Computed values

At the revPBE level, MnCoPtPd (Pmmm) (on the lattice of MnCoPtNi) shows a DOS near E<sub>F</sub> (about ±0.2 eV) of 1.123 states/eV per atom, a Fermi-surface average of v<sub>F</sub> of 2.839 10⁵ m/s, a spin polarization around the Fermi energy of 35.87 % and a largest local spin magnetic moment μ<sub>spin</sub> of 2.908 Bohr magnetons.

At the DFT (PBEsol) level, cubic LiMgAuSn (F-43m, no. 216) shows a DOS near E<sub>F</sub> (about ±0.2 eV) of 0.175 states/eV per atom, a Fermi-surface average of v<sub>F</sub> of 7.955 10⁵ m/s, a shear modulus (VRH average) of 19.53 GPa, a Hill Young's modulus E<sub>H</sub> of 53.63 GPa, an elastic constant C<sub>11</sub> of 76.90 GPa and an elastic constant C<sub>12</sub> of 66.85 GPa.

At the DFT (LDA) level, rock salt zirconium nitride shows a DOS near E<sub>F</sub> (about ±0.2 eV) of 0.314 states/eV per atom, a Fermi-surface average of v<sub>F</sub> of 10.72 10⁵ m/s, a shear modulus (VRH average) of 170.7 GPa, a Hill Young's modulus E<sub>H</sub> of 427.6 GPa, an elastic constant C<sub>11</sub> of 629.1 GPa and an elastic constant C<sub>12</sub> of 117.4 GPa. Experiment gives it a shear modulus of 153 GPa (rock salt, average shear modulus), a Young's modulus of 510 GPa (fcc), a C11 of 471 GPa (rock salt) and a C12 of 88 GPa (295 K, neutron scattering).

At the DFT (PBEsol) level, orthorhombic Nb<sub>2</sub>CN (Pmmn, no. 59) ([001] axis strained uniaxially by -1%) shows a DOS near E<sub>F</sub> (about ±0.2 eV) of 0.413 states/eV per atom, a strain energy of 1.336 meV atom⁻¹ and a uniaxial stress (+ tensile, − compressive) of -3.905 GPa.

According to DFT (PBEsol), hexagonal WSiC<sub>2</sub> (P6<sub>3</sub>mc, no. 186) (under biaxial strain of -1.2% in the (10-10) plane) has a DOS near E<sub>F</sub> (about ±0.2 eV) of 0.455 states/eV per atom.

According to GFN1-xTB (tight binding), trigonal LiMo<sub>3</sub>S<sub>6</sub> (P-3m1, no. 164) (external pressure of 1.5 GPa) has a DOS near E<sub>F</sub> (about ±0.2 eV) of 0.649 states/eV per atom.

At the TPSS level, tetragonal ordered Ta<sub>0.5</sub>Nb<sub>0.5</sub>C (P4/mmm, no. 123) (under biaxial strain of +1.5% in the (110) plane) shows a DOS near E<sub>F</sub> (about ±0.2 eV) of 0.335 states/eV per atom and a Fermi-surface average of v<sub>F</sub> of 8.594 10⁵ m/s.

According to DFT (PBEsol), tetragonal Zr<sub>2</sub>N (P4<sub>2</sub>/mnm, no. 136) has a DOS near E<sub>F</sub> (about ±0.2 eV) of 0.509 states/eV per atom.

According to vdW-DF-cx, rhombohedral ordered MnNi<sub>2</sub>In<sub>0.5</sub>Ga<sub>0.5</sub> (R-3m, no. 166) has a DOS near E<sub>F</sub> (about ±0.2 eV) of 0.662 states/eV per atom, a spin polarization around the Fermi energy of -27.88 % and a largest local spin magnetic moment μ<sub>spin</sub> of 3.426 Bohr magnetons.

According to DFT (LDA), rhombohedral Pb<sub>5</sub>C<sub>3</sub>Ge<sub>2</sub> (R3m, no. 160) (remark: doubtful) has a DOS near E<sub>F</sub> (about ±0.2 eV) of 0.410 states/eV per atom.

At the DFT (PBE) level, hexagonal gallium phosphide (GaP) (P-6m2, no. 187) shows a DOS near E<sub>F</sub> (about ±0.2 eV) of 0.396 states/eV per atom, a Fermi-surface average of v<sub>F</sub> of 10.33 10⁵ m/s and an energy relative to zinc blende of 535.4 meV atom⁻¹.

At the DFT (LDA) level, rhombohedral Sn<sub>2</sub>PbSi (R3m, no. 160) shows a DOS near E<sub>F</sub> (about ±0.2 eV) of 0.111 states/eV per atom.

According to DFT (PBE), SnGe7 (Cm) (+2.25% shear strain between [010] and [100]) has a DOS near E<sub>F</sub> (about ±0.2 eV) of 0.044 states/eV per atom, a strain energy of 1.310 meV atom⁻¹ and a σ<sub>shear</sub> of 0.732 GPa.

According to DFT (r2SCAN), Ga3NPAs (P3m1) has a DOS near E<sub>F</sub> (about ±0.2 eV) of 0.072 states/eV per atom.

According to DFT (r2SCAN), AlB2-type molybdenum diboride (under biaxial strain of -3% in the (0001) plane, other dimensions fixed) has a DOS near E<sub>F</sub> (about ±0.2 eV) of 0.447 states/eV per atom, a Fermi-surface average of v<sub>F</sub> of 7.092 10⁵ m/s, a strain energy of 40.72 meV atom⁻¹ and an avg. in-plane stress (+ = tension) of -26.38 GPa.

According to optB88-vdW, trigonal ReSSe (P-3m1, no. 164) (keeping the WSSe lattice) has a DOS near E<sub>F</sub> (about ±0.2 eV) of 0.866 states/eV per atom.

At the DFT (r2SCAN) level, tetragonal PtZnSeTe (P4/mmm, no. 123) shows a DOS near E<sub>F</sub> (about ±0.2 eV) of 0.280 states/eV per atom and a Fermi-surface average of v<sub>F</sub> of 11.12 10⁵ m/s.

At the DFT (LDA) level, MoP (P63/mmc) (+1.5% biaxial strain in the (10-10) plane) shows a DOS near E<sub>F</sub> (about ±0.2 eV) of 0.439 states/eV per atom.

According to WC, cubic LiRhPtBi (F-43m, no. 216) (remark: doubtful: the average over energy may be far from the value at the Fermi level itself, and can even change the other way) has a DOS near E<sub>F</sub> (about ±0.2 eV) of 0.877 states/eV per atom.

At the PBE+D3(BJ) level, PdTeSe (P3m1) shows a DOS near E<sub>F</sub> (about ±0.2 eV) of 0.484 states/eV per atom.

According to revPBE, monoclinic ReFeB<sub>8</sub> (C2/m, no. 12) has a DOS near E<sub>F</sub> (about ±0.2 eV) of 0.238 states/eV per atom.

According to DFT (r2SCAN), tetragonal KCo<sub>2</sub>Se<sub>2</sub> (I4/mmm, no. 139) (external pressure of 1.5 GPa) has a DOS near E<sub>F</sub> (about ±0.2 eV) of 0.459 states/eV per atom, a spin polarization around the Fermi energy of 4.99 % and a largest local spin magnetic moment μ<sub>spin</sub> of 1.924 Bohr magnetons. Experiment gives KCo2Se2 (I4/mmm) at ambient pressure an ordered moment of 0.72 μB (single crystal, for Co, SQUID-VSM magnetisation).

At the DFT (PBE) level, rhombohedral lithium auride (LiAu) (R-3m, no. 166) shows a DOS near E<sub>F</sub> (about ±0.2 eV) of 0.300 states/eV per atom, a Fermi-surface average of v<sub>F</sub> of 9.907 10⁵ m/s and a total energy with respect to the P2/m structure of 67.01 meV atom⁻¹.

According to WC, a sheet of NbSn<sub>3</sub>S<sub>8</sub> has a DOS near E<sub>F</sub> (about ±0.2 eV) of 0.356 states/eV per atom.

At the DFT (PBE) level, cubic ordered Sn<sub>0.625</sub>Ge<sub>0.375</sub> (P-43m, no. 215) (under biaxial strain of +1.2% in the (001) plane) shows a DOS near E<sub>F</sub> (about ±0.2 eV) of 0.082 states/eV per atom, a strain energy of 1.955 meV atom⁻¹ and an avg. in-plane stress (+ = tension) of 0.780 GPa.

According to DFT (PBE), CsCl-type BeCo has a DOS near E<sub>F</sub> (about ±0.2 eV) of 0.953 states/eV per atom, a Fermi-surface average of v<sub>F</sub> of 3.470 10⁵ m/s and a largest local spin magnetic moment μ<sub>spin</sub> of 0.368 Bohr magnetons.

According to DFT (PBEsol), orthorhombic PbSiGe<sub>6</sub> (Amm2, no. 38) ([010] axis strained uniaxially by +0.8%) (remark: doubtful: the k-mesh, or the interpolation on it, may be too coarse) has a DOS near E<sub>F</sub> (about ±0.2 eV) of 0.076 states/eV per atom.

At the DFT (PBE) level, rhombohedral CoNi<sub>3</sub>Si<sub>4</sub> (R3, no. 146) (under biaxial strain of -2% in the (0001) plane) shows a DOS near E<sub>F</sub> (about ±0.2 eV) of 0.297 states/eV per atom, a strain energy of 9.242 meV atom⁻¹ and an avg. in-plane stress (+ = tension) of -6.757 GPa.

At the DFT (r2SCAN) level, tetragonal VW<sub>2</sub>Ge<sub>3</sub>Si<sub>3</sub> (I4mm, no. 107) shows a DOS near E<sub>F</sub> (about ±0.2 eV) of 0.284 states/eV per atom.

According to DFT (LDA), hexagonal cobalt(II) selenide (CoSe) (P6<sub>3</sub>/mmc, no. 194) ([0001] axis strained uniaxially by +1%) has a DOS near E<sub>F</sub> (about ±0.2 eV) of 0.943 states/eV per atom.

At the DFT (LDA) level, cubic Ti<sub>3</sub>NbC<sub>4</sub> (P-43m, no. 215) shows a DOS near E<sub>F</sub> (about ±0.2 eV) of 0.409 states/eV per atom.

At the DFT (r2SCAN) level, rhombohedral ZnSnBi<sub>2</sub> (R3m, no. 160) shows a DOS near E<sub>F</sub> (about ±0.2 eV) of 0.145 states/eV per atom.